{"compound": "CuInMg2S4", "space_group": "I-42m", "method": "MACE-MPA-0 (machine-learned potential)", "elastic constant C44 [GPa]": 31.26, "Poisson's ratio (Hill average)": 0.333, "longitudinal speed of sound in a polycrystal [km/s]": 5.202, "transverse speed of sound in a polycrystal [km/s]": 2.601, "elastic Debye temperature [K]": 307.4}
{"compound": "AlTiZn", "space_group": "P63/mmc", "method": "MACE-MPA-0 (machine-learned potential)", "elastic constant C44 [GPa]": 98.55, "Poisson's ratio (Hill average)": 0.191, "longitudinal speed of sound in a polycrystal [km/s]": 6.844, "transverse speed of sound in a polycrystal [km/s]": 4.231, "elastic Debye temperature [K]": 559.7}
{"compound": "Cd3HgZn4S8", "space_group": "R3m", "method": "PET-OMat-S (machine-learned potential)", "elastic constant C44 [GPa]": 20.81, "Poisson's ratio (Hill average)": 0.322, "longitudinal speed of sound in a polycrystal [km/s]": 4.348, "transverse speed of sound in a polycrystal [km/s]": 2.226, "elastic Debye temperature [K]": 260.4}
{"compound": "La2Ni2O7", "space_group": "Fd-3m", "method": "r2SCAN", "elastic constant C44 [GPa]": 97.82, "Poisson's ratio (Hill average)": 0.303, "longitudinal speed of sound in a polycrystal [km/s]": 6.710, "transverse speed of sound in a polycrystal [km/s]": 3.565, "elastic Debye temperature [K]": 516.5}
{"compound": "Li8Zn", "space_group": "I4/mmm", "method": "PET-OMat-S (machine-learned potential)", "elastic constant C44 [GPa]": 12.56, "Poisson's ratio (Hill average)": 0.282, "longitudinal speed of sound in a polycrystal [km/s]": 4.813, "transverse speed of sound in a polycrystal [km/s]": 2.651, "elastic Debye temperature [K]": 334.1}
{"compound": "Cd3HgSe4", "space_group": "R3m", "method": "Stillinger-Weber (force field)", "elastic constant C44 [GPa]": 25.16, "Poisson's ratio (Hill average)": 0.278, "longitudinal speed of sound in a polycrystal [km/s]": 3.757, "transverse speed of sound in a polycrystal [km/s]": 2.084, "elastic Debye temperature [K]": 228.2}
{"compound": "AlB2-type WB2", "space_group": "P6/mmm", "method": "PET-OMat-S (machine-learned potential)", "elastic constant C44 [GPa]": 107.8, "Poisson's ratio (Hill average)": 0.314, "longitudinal speed of sound in a polycrystal [km/s]": 5.710, "transverse speed of sound in a polycrystal [km/s]": 2.974, "elastic Debye temperature [K]": 477.8}
{"compound": "AlBa4", "space_group": "I4/m", "system": "cell parameters taken from Ba4Ga", "method": "PET-OMAD-S (machine-learned potential)", "elastic constant C44 [GPa]": 11.34, "Poisson's ratio (Hill average)": 0.211, "longitudinal speed of sound in a polycrystal [km/s]": 2.228, "transverse speed of sound in a polycrystal [km/s]": 1.348, "elastic Debye temperature [K]": 123.2}
{"compound": "CaH6Ti", "space_group": "R-3m", "method": "PET-MAD-S 1.6 (machine-learned potential)", "remark": "doubtful: the cell is unstable against strain in DFT", "elastic constant C44 [GPa]": 23.50, "Poisson's ratio (Hill average)": 0.254, "longitudinal speed of sound in a polycrystal [km/s]": 5.656, "transverse speed of sound in a polycrystal [km/s]": 3.250, "elastic Debye temperature [K]": 505.8}
{"compound": "Al2Mo2V3", "space_group": "R-3m", "method": "MACE-MPA-0 (machine-learned potential)", "elastic constant C44 [GPa]": 34.80, "Poisson's ratio (Hill average)": 0.363, "longitudinal speed of sound in a polycrystal [km/s]": 6.284, "transverse speed of sound in a polycrystal [km/s]": 2.915, "elastic Debye temperature [K]": 400.6}
{"compound": "BaPt3Si", "space_group": "P4/nmm", "method": "SevenNet-0 (machine-learned potential)", "elastic constant C44 [GPa]": 40.97, "Poisson's ratio (Hill average)": 0.377, "longitudinal speed of sound in a polycrystal [km/s]": 3.382, "transverse speed of sound in a polycrystal [km/s]": 1.503, "elastic Debye temperature [K]": 183.5}
{"compound": "Al3As3GaSb", "space_group": "P3m1", "method": "PBEsol", "elastic constant C44 [GPa]": 28.19, "Poisson's ratio (Hill average)": 0.274, "Vickers hardness (empirical estimate) [GPa]": 5.208, "longitudinal speed of sound in a polycrystal [km/s]": 5.119, "transverse speed of sound in a polycrystal [km/s]": 2.856, "elastic Debye temperature [K]": 326.4}
{"compound": "In3Te8Y3Zr", "space_group": "R-3m", "method": "PET-OMAD-S (machine-learned potential)", "elastic constant C44 [GPa]": 27.84, "Poisson's ratio (Hill average)": 0.182, "longitudinal speed of sound in a polycrystal [km/s]": 3.110, "transverse speed of sound in a polycrystal [km/s]": 1.938, "elastic Debye temperature [K]": 198.9}
{"compound": "PdPt3Sn2Y2", "space_group": "P3m1", "method": "PET-OMAD-S (machine-learned potential)", "elastic constant C44 [GPa]": 51.16, "Poisson's ratio (Hill average)": 0.324, "longitudinal speed of sound in a polycrystal [km/s]": 4.132, "transverse speed of sound in a polycrystal [km/s]": 2.108, "elastic Debye temperature [K]": 260.5}
{"compound": "W2NiAl3", "space_group": "R-3m", "method": "SevenNet-0 (machine-learned potential)", "elastic constant C44 [GPa]": 70.90, "Poisson's ratio (Hill average)": 0.328, "longitudinal speed of sound in a polycrystal [km/s]": 5.383, "transverse speed of sound in a polycrystal [km/s]": 2.726, "elastic Debye temperature [K]": 378.7}
{"compound": "Al3AsBP3", "space_group": "P3m1", "method": "MACE-MPA-0 (machine-learned potential)", "elastic constant C44 [GPa]": 30.95, "Poisson's ratio (Hill average)": 0.332, "Vickers hardness (empirical estimate) [GPa]": 4.988, "longitudinal speed of sound in a polycrystal [km/s]": 6.838, "transverse speed of sound in a polycrystal [km/s]": 3.427, "elastic Debye temperature [K]": 427.7}
{"compound": "Ni2PdSn", "space_group": "P4/mmm", "method": "PET-OMat-S (machine-learned potential)", "elastic constant C44 [GPa]": 85.53, "Poisson's ratio (Hill average)": 0.323, "longitudinal speed of sound in a polycrystal [km/s]": 4.915, "transverse speed of sound in a polycrystal [km/s]": 2.511, "elastic Debye temperature [K]": 346.2}
{"compound": "Ba6GeO2Si", "space_group": "P4/mmm", "method": "PBEsol", "elastic constant C44 [GPa]": 24.77, "Poisson's ratio (Hill average)": 0.239, "longitudinal speed of sound in a polycrystal [km/s]": 3.851, "transverse speed of sound in a polycrystal [km/s]": 2.256, "elastic Debye temperature [K]": 240.4}
{"compound": "GdAuGe", "space_group": "P63/mmc", "method": "PET-OMat-S (machine-learned potential)", "elastic constant C44 [GPa]": 41.84, "Poisson's ratio (Hill average)": 0.265, "longitudinal speed of sound in a polycrystal [km/s]": 3.584, "transverse speed of sound in a polycrystal [km/s]": 2.026, "elastic Debye temperature [K]": 239.0}
{"compound": "Gd2O3", "space_group": "P63/mmc", "method": "r2SCAN", "elastic constant C44 [GPa]": 58.09, "largest spin moment on one atom [μB]": 6.747, "Poisson's ratio (Hill average)": 0.324, "longitudinal speed of sound in a polycrystal [km/s]": 5.289, "transverse speed of sound in a polycrystal [km/s]": 2.697, "elastic Debye temperature [K]": 356.9, "experiment": "Gd2O3 (C2/m): Debye temperature = 362 K (polycrystal, from elastic constants, sonic resonance); Gd2O3 (cubic, Ia-3): Poisson's ratio = 0.276 (293 K)"}
{"compound": "Mo2S5Te3W2", "space_group": "P3m1", "method": "rVV10", "elastic constant C44 [GPa]": 15.42, "Poisson's ratio (Hill average)": 0.233}
{"compound": "As4Ga5InP2", "space_group": "P3m1", "method": "MACE-MPA-0 (machine-learned potential)", "elastic constant C44 [GPa]": 26.96, "Poisson's ratio (Hill average)": 0.290, "Vickers hardness (empirical estimate) [GPa]": 4.880, "longitudinal speed of sound in a polycrystal [km/s]": 4.765, "transverse speed of sound in a polycrystal [km/s]": 2.592, "elastic Debye temperature [K]": 299.6}
{"compound": "Co4Pd4Pt5", "space_group": "I4/m", "method": "PET-OMat-S (machine-learned potential)", "elastic constant C44 [GPa]": 104.0, "Poisson's ratio (Hill average)": 0.314, "longitudinal speed of sound in a polycrystal [km/s]": 4.379, "transverse speed of sound in a polycrystal [km/s]": 2.281, "elastic Debye temperature [K]": 313.5}
{"compound": "BeCdMgS4Zn", "space_group": "I-4", "method": "PET-OMAD-S (machine-learned potential)", "elastic constant C44 [GPa]": 34.60, "Poisson's ratio (Hill average)": 0.325, "longitudinal speed of sound in a polycrystal [km/s]": 5.468, "transverse speed of sound in a polycrystal [km/s]": 2.781, "elastic Debye temperature [K]": 343.1}